r2SCAN0 run on orthorhombic CsGeB3O7 (space group Pna21) finished: energy of formation = -2.45 eV/atom
PBEsol run on B2 TlCl finished: energy of formation = -0.97 eV/atom; vs expt.: formation enthalpy = -204.1 kJ/mol, or -1.058 eV/atom (298 K)
revPBE run on monticellite (MgCaSiO4) (space group Pnma) finished: energy of formation = -2.81 eV/atom; vs expt.: formation enthalpy = -2262.7 kJ/mol, or -3.3502 eV/atom (monticellite, 298.15 K)
HSE06 run on Ag3PO4 (space group P-43n) finished: energy of formation = -1.16 eV/atom; vs expt.: formation enthalpy = -988.31 kJ/mol
LAK run on rhombohedral SrNa2GeS4 (space group R3c) finished: energy of formation = -1.40 eV/atom
SCAN run on Mn3B4 (space group Immm) finished: energy of formation = -0.36 eV/atom; vs expt.: formation enthalpy = -236.4 kJ/mol, or -0.35 eV/atom (orthorhombic, 298 K)
vdW-DF2 run on NaInO2 (space group R-3m) finished: energy of formation = -1.83 eV/atom
BEEF-vdW run on yuanjiangite (SnAu) finished: energy of formation = -0.14 eV/atom; vs expt.: formation enthalpy = -30.5 kJ/mol, or -0.158 eV/atom (hexagonal, 298 K)
rev-vdW-DF2 run on Mg3Sb2 (space group P-3m1) finished: energy of formation = -0.40 eV/atom; vs expt.: formation enthalpy = -68.1 kcal/mol
HSE06+D3 run on ReCl3 (space group R-3m) finished: energy of formation = -0.74 eV/atom; vs expt.: formation enthalpy = -263.6 kJ/mol, or -0.683 eV/atom (hexagonal, 298 K)
B3LYP run on 1T-ZrSe2 (space group P-3m1) (remark: it relaxed far from the starting structure) finished: energy of formation = -1.60 eV/atom
r2SCAN, corrected for spin-orbit coupling run on cubic Os4LaSb12 (space group Im-3) finished: energy of formation = -0.25 eV/atom
r2SCAN+rVV10, corrected for spin-orbit coupling run on monoclinic WZnO4 finished: energy of formation = -2.17 eV/atom; vs expt.: formation enthalpy = -293 kcal/mol (298 K)
BEEF-vdW run on tetragonal Al14Ca12O33 (space group I-4) finished: energy of formation = -3.10 eV/atom; vs expt.: Al14Ca12O33 (I-43d): formation enthalpy = -19374 kJ/mol (298 K)
HSEsol run on rhombohedral Fe3Y (space group R-3m) finished: energy of formation = 0.06 eV/atom
PBEsol run on paraelectric SbSI (space group Pnma) finished: energy of formation = -0.33 eV/atom; vs expt.: SbSI (phase not stated): formation enthalpy = -25.4 kcal/mol (vapour pressure measurement)
r2SCAN run on alpha-Zn2SiO4 finished: energy of formation = -2.27 eV/atom; vs expt.: formation enthalpy = -1636.7 kJ/mol (298 K)
PBEsol run on orthorhombic InYBa2Se5 (space group Cmc21) finished: energy of formation = -1.66 eV/atom
HSE06+D3 run on monoclinic KSb (space group P21/c) finished: energy of formation = -0.51 eV/atom; vs expt.: formation enthalpy = -82.42 kJ/mol (298.15 K, National Bureau of Standards selected value)
LDA run on wolframite TaInO4 finished: energy of formation = -2.67 eV/atom
optB86b-vdW run on tetragonal AuCsCl3 perovskite finished: energy of formation = -1.25 eV/atom
optB86b-vdW run on monoclinic NbF5 (space group C2/m) finished: energy of formation = -3.20 eV/atom; vs expt.: formation enthalpy = -1813.8 kJ/mol (298 K)
revPBE+D3 run on Rh2Si (space group Pnma) finished: energy of formation = -0.85 eV/atom
vdW-DF3-opt2 run on monoclinic ZnNa2Ge2S6 (space group Cc) finished: energy of formation = -0.74 eV/atom
PBE run on tetragonal Ag2KSbS4 (space group I-42m) finished: energy of formation = -0.39 eV/atom
r2SCAN run on monoclinic Pb7O7BBr3 (space group C2/c) finished: energy of formation = -1.46 eV/atom
r2SCAN0 run on Al2Fe3Si3O12 garnet finished: energy of formation = -2.82 eV/atom; vs expt.: formation enthalpy = -5265.5 kJ/mol, or -2.7287 eV/atom (almandine, 298 K, assessed for consistency with phase equilibria)
r2SCAN run on 1T-VCl2 finished: energy of formation = -1.72 eV/atom; vs expt.: formation enthalpy = -110 kcal/mol (CdI2 type, 298 K)
PBEsol run on scheelite-type WBaO4 (space group I41/a) finished: energy of formation = -2.70 eV/atom; vs expt.: formation enthalpy = -407.7 kcal/mol (298 K)
r2SCAN+rVV10 run on Magnéli phase V4O7 finished: energy of formation = -2.73 eV/atom; vs expt.: formation enthalpy = -2657 kJ/mol (298 K)
HSEsol run on rhombohedral KIO3 (space group R3m) finished: energy of formation = -0.92 eV/atom; vs expt.: KIO3 (P1): formation enthalpy = -126.1 kcal/mol
LAK run on Heusler InMnNi2 finished: energy of formation = -0.19 eV/atom; vs expt.: formation enthalpy = -98 kJ/mol (give or take 0.021, by direct reaction calorimetry)